r2SCAN run on Mg₆B₁₄O₃₀S in F23 finished: magnetization M = 0.00 μB/atom
DD-RSH-CAM with spin-orbit coupling run on lithium niobite in P6₃/mmc finished: offset of the lowest direct gap above the band gap calculated with DD-RSH-CAM = 0.00 eV
r2SCAN+rVV10 run on K₂LiGdH₆ (potassium lithium gadolinium hydride) in Fm-3m, (111) surface finished: ionization energy = 4.62 eV
HSE06+D3 run on potassium chloride in Cmcm finished: volume = 27.5 Å³ per atom [observed: KCl (Fm-3m): volume = 31.15 Å³/atom (diffraction)]